DFT results

PBE predicts that the (100) face of CSi$_3$ [No. 42] (10.2 Å thick) has an average nearest-neighbour interatomic distance of 1.893 Å, a film thickness measured between the outermost atomic centers of 8.774 Å and a separation of the closest pair of atoms of 1.807 Å.
PBEsol predicts that the H$_{\mathrm{i}}^{×}$ defect in TaNb$_2$C$_3$ [No. 10] (24-atom host supercell) has a D(E) averaged from about 0.4 eV below to about 0.4 eV above E$_F$ of 0.310 states/eV per atom.
PBE predicts that the (11-20) surface of Nb4CNS2 [P-3m1] (5.0 Å film) has a WF of 3.77 eV.
LDA gives the (110) face of ordered Zr$_{0.5}$Ti$_{0.5}$O$_2$ [No. 12] (7.4 Å thick) a computed minimum direct energy gap of 3.306 eV. When bulk Zr0.5Ti0.5O2 (alloy, Pbcn) is measured, the band gap is 3.65 eV (diffuse reflectance at room temperature).